Simulation summary

AgSbS16F6 (space group No. 15), 1 GPa by r²SCAN+D3(BJ) → cell volume per atom 20.1 Å³/atom; vs lab value: AgSbS16F6 (C2/c) at ambient pressure: volume 21.92 Å³/atom (diffraction)
černýite (copper cadmium tin sulfide), uniaxially strained by -1% along [110] by r2SCAN → cell volume per atom 21.1 Å³/atom
NbPd (space group P4/nmm) by PET-MAD-S 1.6 (machine-learned potential) → cell volume per atom 16.6 Å³/atom
SrP (space group No. 194), wurtzite-type initial configuration by PBEsol → cell volume per atom 35.5 Å³/atom; vs lab value: SrP (P-62m): volume 28.14 Å³/atom (diffraction)